pyrite-type NiSe2 in No. 205 by BEEF-vdW => sound velocity, longitudinal 4.19 km s⁻¹, shear sound velocity 2.18 km s⁻¹, TD 277 K; vs experimental value: Debye temperature 297 K (calorimetric)
Ba2ZnV2O8 in No. 14, r²SCAN-relaxed geometry by CAM-B3LYP => computed band gap Eg 8.35 eV
inverse spinel MgIn2S4 in No. 74 by rev-vdW-DF2 => cell volume per atom 22.4 Å^3/atom; vs experimental value: MgIn2S4 (Fd-3m): volume 21.80 Å³/atom (diffraction)
schafarzikite (FeSb2O4) by GGA-PBEsol => formation energy per atom -1.19 eV atom⁻¹
alpha-Sr3(PO4)2 in R-3m by vdW-DF3-opt2 => formation energy per atom -3.10 eV atom⁻¹; vs experimental value: formation enthalpy -985.4 kcal/mol (298 K)
orthorhombic K3SbS4 by HSEsol => computed band gap Eg 3.43 eV
Tl4PbTe3 in No. 140 by HSE06+D3 => cell volume per atom 30.6 Å^3/atom; vs experimental value: volume 31.96 Å³/atom (diffraction)
V5Si3 in I4/mcm by PBE+D3 => lattice parameter a 9.278 Å, unit-cell edge length c 4.657 Å; vs experimental value: a = 9.428, c = 4.755 Å (tetragonal)
C in Fd-3m by BLYP => cell volume per atom 5.8 Å^3/atom; vs experimental value: volume 5.67 Å³/atom (313 K, diffraction)
In(OH)3 in No. 148, r²SCAN-relaxed geometry by QSGW with the vertex => computed minimum direct band gap 6.77 eV; vs experimental value: In(OH)3 (Im-3): band gap 5.17 eV
CsYCdSe3 in Cmcm by revPBE => cell volume per atom 34.6 Å^3/atom; vs experimental value: volume 30.91 Å³/atom (153 K, diffraction)
D03 Fe3Ga by vdW-DF-cx => cell volume per atom 11.5 Å^3/atom; vs experimental value: Fe3Ga (Pm-3m): volume 12.67 Å³/atom (diffraction)